compound, space group, case, functional, mean atomic volume [Å3/atom], measured
ZrAsTe, "P4/nmm, No. 129", non-spin-polarized, r2SCAN+rVV10, 24.0, -
YAu3P2, "C2/c, No. 15", -, r2SCAN+rVV10, 20.6, -
TaFe3Ru4, "P-6m2, No. 187", -, DFT-r2SCAN, 13.6, -
Zr7C2, P-3m1, -, DFT-r2SCAN, 19.5, -
Cu2GeSb2S6, "C2, No. 5", -, optB86b-vdW, 23.5, -
Ti3SiN2, "P63/mmc, No. 194", -, DFT-r2SCAN, 11.3, -
Li2BiIO6, "R-3, No. 148", -, DFT-r2SCAN, 12.1, -
Ru2P2Se, "P21, No. 4", -, r2SCAN+rVV10, 15.3, -
NaOH·H2O, "C2/m, No. 12", -, r2SCAN+rVV10, 9.0, -
dichromium carbide (Cr2C), "P-3m1, No. 164", non-spin-polarized, DFT-r2SCAN, 9.7, -
Co2RhSi, "R-3m, No. 166", -, DFT-r2SCAN, 12.2, -
YTiN, "Cmm2, No. 35", -, DFT-r2SCAN, 16.4, -
HfTaMoSe6, "P3, No. 143", -, r2SCAN+rVV10, 23.6, -
SnWO5, "Pnna, No. 52", -, r2SCAN+rVV10, 11.7, -
TaNiB, "Pnma, No. 62", -, revTPSS, 10.7, -
AlV2O4, "I-4m2, No. 119", -, DFT-HSE06, 10.0, AlV2O4 (Fd-3m): volume = 9.82 Å³/atom (diffraction)
Y2ZnSe4, "Pnma, No. 62", -, r2SCAN+rVV10, 27.0, -
Cu3RuO5, P21/c, -, DFT-r2SCAN, 10.3, -
YScHfSe5, "P1, No. 1", -, r2SCAN+rVV10, 25.9, -
Pb2ScOsO6, "R3, No. 146", -, DFT-r2SCAN, 16.8, -
In9B, "P-1, No. 2", -, DFT-r2SCAN, 24.9, -
KBa5Ni6O18, P-62m, -, DFT-r2SCAN, 13.2, -
KBa2SrCrTiRu2O12, "Cmme, No. 67", -, r2SCAN+U, 12.3, -
Ga2C, I-4m2, -, DFT-r2SCAN, 17.2, -